First-principles data

| Compound | Space group | System | Theory | Remark | Result | experiment |
|---|---|---|---|---|---|---|
| orthorhombic RbAuSe | Cmcm | under biaxial strain of +2.4% in the (100) plane | DFT-PBEsol | - | static dielectric constant κ 10.3 | - |
| tetragonal CoCu2 | I4/mmm | under biaxial strain of -1% in the (110) plane | vdW-DF-cx | - | mean density of states in a window of roughly ±0.2 eV centred on E_F 0.854 states/eV per atom; ⟨v_F⟩ 3.467 10⁵ m/s; spin polarisation of the electronic states near the Fermi level -62.21 %; maximum spin magnetic moment on a single atom 1.515 μ_B; E_strained − E_unstrained 1.245 meV atom⁻¹; average in-plane stress (σ_xx + σ_yy)/2 (tensile > 0) -1.625 GPa | - |
| tetragonal MnCuInAl | P4mm | - | PET-OMat-S (machine-learned potential) | - | ΔE_f -0.04 eV/atom | - |
| cubic ordered Al0.75Ga0.25P | P-43m | under biaxial strain of -0.8% in the (111) plane | DFT-PBE | - | harmonic mean of the directional hole effective masses 0.317 m0; E_strained − E_unstrained 1.618 meV atom⁻¹; average in-plane stress (σ_xx + σ_yy)/2 (tensile > 0) -1.576 GPa | - |
| Ca2ScMnBi4 | P-4m2 | - | DFT-r2SCAN | doubtful: it includes the strain energy of another functional's geometry | ΔE_f -0.58 eV/atom | - |
| tetragonal ordered AlAs0.5Sb0.5 | P-4m2 | under biaxial strain of +1% in the (001) plane | SevenNet-l3i5 (machine-learned potential) | - | lowest zone-centre optic mode frequency (negative when imaginary) 81.97 cm^-1 | - |
| tetragonal ordered In0.5Ga0.25Al0.25N | I-4 | under biaxial strain of +1.5% in the (001) plane | DFT-PBEsol | - | computed E_g 0.83 eV | - |
| PbHgS2 | P-6m2 | - | rev-vdW-DF2 | - | mean atomic volume 32.5 A^3/atom | - |
| orthorhombic Ti2SnO6 | C222 | - | SevenNet-l3i5 (machine-learned potential) | without LO-TO splitting | highest Γ-point phonon frequency 944 cm^-1 | - |
| WTa3N4 | P2/m | - | DFT-PBE | - | average of the 6 shortest interatomic distances from the Ta site 2.233 Å | - |
| ZrTiV4Si12 | P2 | +1.5% shear strain between [100] and [010] | DFT-PBE | - | computed E_g 0.00 eV | - |
| w-aluminum nitride | - | - | PET-MAD-S 1.6 (machine-learned potential) | - | mean atomic volume 10.4 A^3/atom | volume 10.43 Å³/atom (diffraction) |
| trigonal cesium hexafluorotitanate | P-3m1 | +1.2% uniaxial strain parallel to [1-100] | DFT-PBEsol | - | mean atomic volume 18.2 A^3/atom | unstrained Cs2TiF6 (P-3m1): volume 18.59 Å³/atom (295 K, diffraction) |
| rhombohedral NaBiZr2O6 | R3 | under biaxial strain of -2% in the (10-10) plane | DFT-PBEsol | - | E_strained − E_unstrained 6.869 meV atom⁻¹; average in-plane stress (σ_xx + σ_yy)/2 (tensile > 0) -4.128 GPa | - |
| rhombohedral calcium cyanamide | R-3m | under biaxial strain of -0.5% in the (0001) plane | DFT-PBEsol | - | lowest zone-centre optic mode frequency (negative when imaginary) 251.0 cm^-1; average electronic part of the relative permittivity 3.466; orientationally averaged refractive index in the long-wavelength limit 1.862 | - |
| Al2PAs | R3m | on the lattice of Ga2PAs | GFN1-xTB (tight binding) | without LO-TO splitting | highest Γ-point phonon frequency 344 cm^-1 | - |
| AgCrP2Se6 | - | 2D form, uniaxial strain of +2.4% in the sheet plane, transverse to the shortest primitive vector | DFT-HSE06 | - | net magnetic moment μ 0.30 μB per atom | - |
| MgS | P63mc | -2.4% biaxial strain in the (0001) plane | DFT (LDA) | - | mean atomic volume 21.4 A^3/atom | unstrained MgS (Fm-3m): volume 17.61 Å³/atom (diffraction) |
| cubic Sr2HfPbO6 | Fm-3m | under 5 GPa | TPSS | - | mean atomic volume 14.3 A^3/atom | - |
| InGaN2 | P-4m2 | +3% uniaxial strain along [001] | SevenNet-l3i5 (machine-learned potential) | - | mean atomic volume 13.9 A^3/atom | - |
| BaZnOS | Cmcm | +2.4% biaxial strain in the (100) plane | DFT-PBEsol | - | mean atomic volume 19.6 A^3/atom | unstrained BaZnOS (Cmcm): volume 19.47 Å³/atom (240 K, diffraction) |
| BaZrAl4Ge4 | P2/m | - | DFT-r2SCAN | - | mean density of states in a window of roughly ±0.2 eV centred on E_F 0.408 states/eV per atom | - |
| monoclinic Sn5ZnO6 | Pm | - | MACE-MPA-0 (machine-learned potential) | doubtful: it includes the strain energy of another functional's geometry | ΔE_f -1.34 eV/atom | - |
| trigonal ordered WSe1.25Te0.75 | P3m1 | - | PET-OMAD-S+D3(BJ) (machine-learned potential) | - | Voigt–Reuss–Hill shear modulus 45.84 GPa; polycrystalline Young's modulus (Hill) 113.5 GPa; c11 207.9 GPa; c12 35.75 GPa; c13 24.45 GPa; c33 102.5 GPa | - |
| monoclinic In5Sn | C2/m | under biaxial strain of +1.5% in the (010) plane | DFT-PBEsol | - | mean atomic volume 26.0 A^3/atom | - |
| orthorhombic ordered Ta0.5Nb0.5N | Imm2 | - | DFT (LDA) | - | Voigt–Reuss–Hill shear modulus 268.4 GPa; polycrystalline Young's modulus (Hill) 647.3 GPa; Poisson's ratio (Voigt–Reuss–Hill average) 0.206; polycrystalline longitudinal sound velocity 7.794 km/s; transverse sound velocity v_t of the polycrystalline aggregate 4.744 km/s | - |
| trigonal diniobium carbide | P-3m1 | - | DFT-PBEsol | - | cell length a 3.110 Å; unit cell dimension c 4.947 Å; calculated density 7.927 g/cm3; average nearest-neighbor distance ⟨d_NN⟩ 2.180 Å; distance from carbon to the closest atom in its first coordination shell 2.180 Å; maximum first-shell bond length around carbon 2.180 Å | a = 3.128, c = 4.974 Å (Mo2C type, pseudohexagonal), density 7.85 g/cm³ (Mo2C type, x-ray) |
| Si2GeSn | Pmm2 | - | rSCAN | - | mean density of states in a window of roughly ±0.2 eV centred on E_F 0.086 states/eV per atom | - |
| hexagonal ordered W0.75Mo0.25Te2 | P-6m2 | under biaxial strain of +3% in the (0001) plane | rev-vdW-DF2 | - | effective mass of electrons 0.73 m0 | - |
| trigonal TiNb2CN2 | P-3m1 | - | DFT-PBEsol | doubtful: it includes the strain energy of another functional's geometry | ΔE_f -1.41 eV/atom | - |
| tetragonal Hf3NbO8 | P-4m2 | under biaxial strain of +1% in the (001) plane | PET-OMat-S (machine-learned potential) | - | E_strained − E_unstrained 3.749 meV atom⁻¹; average in-plane stress (σ_xx + σ_yy)/2 (tensile > 0) 5.307 GPa | - |
| cubic Si3C5 | P-43m | under biaxial strain of -2.25% in the (001) plane | SevenNet-l3i5 (machine-learned potential) | - | E_strained − E_unstrained 12.12 meV atom⁻¹; average in-plane stress (σ_xx + σ_yy)/2 (tensile > 0) -9.319 GPa | - |